Computed values

[HISS] BaAg2O2 (#141): calculated HISS band gap = 3.71 eV, calculated HISS minimum direct gap minus fundamental gap = 0.00 eV
[HISS] In8Sb(AsF6)7F6 (R-3): calculated HISS band gap = 4.77 eV
[HISS] CuGaSeS (#24): calculated HISS band gap = 2.27 eV, calculated HISS minimum direct gap minus fundamental gap = 0.00 eV [measured: CuGaSeS (I-42d): optical gap = 1.92 eV (temperature not clearly stated, probably 77 K, absorption)]
[HISS] Ga4SnS4 (#205): calculated HISS band gap = 3.13 eV, calculated HISS minimum direct gap minus fundamental gap = 0.00 eV
[HISS] Sr3CdO4 (#221): calculated HISS band gap = 2.59 eV, calculated HISS minimum direct gap minus fundamental gap = 0.43 eV
[HISS] Ba3Ga2O6 (Ccce): calculated HISS band gap = 4.59 eV, calculated HISS minimum direct gap minus fundamental gap = 0.00 eV
[HISS] Bi(NS2)8(AsF6)7F6 (#12): calculated HISS band gap = 3.08 eV
[HISS] CdZnSe2 (P-4m2): calculated HISS band gap = 2.24 eV, calculated HISS minimum direct gap minus fundamental gap = 0.00 eV [measured: CdZnSe2 (alloy, F-43m): band gap = 2.1 eV (experimental value quoted from Adachi's 2009 compilation)]
[HISS] Ca3CdO4 (Cmmm): calculated HISS band gap = 5.10 eV, calculated HISS minimum direct gap minus fundamental gap = 0.36 eV
[HISS] Mg2Si (#225): calculated HISS band gap = 0.72 eV, calculated HISS minimum direct gap minus fundamental gap = 2.19 eV [measured: band gap = 0.77 eV (antifluorite, 0 K)]
[HISS] argyrodite-type Ag7AsS6: calculated HISS band gap = 1.92 eV, calculated HISS minimum direct gap minus fundamental gap = 0.00 eV
[HISS] Cd3ZnSe4 (I-42m): calculated HISS band gap = 2.08 eV, calculated HISS minimum direct gap minus fundamental gap = 0.00 eV
[HISS] CLYC (Cs2LiYCl6): calculated HISS band gap = 7.07 eV, calculated HISS minimum direct gap minus fundamental gap = 0.00 eV [measured: band gap = 7.5 eV (estimate from optical spectroscopy)]
[HISS] SiO2 (#180): calculated HISS band gap = 8.55 eV, calculated HISS minimum direct gap minus fundamental gap = 0.20 eV [measured: SiO2 (quartz, P3121): band gap = 9.0 eV (approximate)]
[HISS] ordered Cd0.2Zn0.8O (#9): calculated HISS band gap = 2.98 eV, calculated HISS minimum direct gap minus fundamental gap = 0.00 eV
[HISS] In8Al(AsF6)7F6 (#148): calculated HISS band gap = 2.52 eV
[HISS] wurtz-kesterite Cu2ZnSiS4: calculated HISS band gap = 3.68 eV, calculated HISS minimum direct gap minus fundamental gap = 0.00 eV [measured: Cu2ZnSiS4 (β): optical gap = 3.2 eV (powder, approximate, edge from α/β mixture, diffuse reflectance)]